Computed values

compound, symmetry, observed, functional, result
rhombohedral Rb₄MgCl₆ (rubidium magnesium chloride), "R3̄c, rhombohedral", -, r2SCAN+rVV10, formation energy -2.30 eV atom⁻¹
monoclinic bismuth dioxide (BiO₂), "P2/c, monoclinic", BiO2 (C2/c): band gap = 2.0 eV (powder), HSE06, calculated band gap 1.17 eV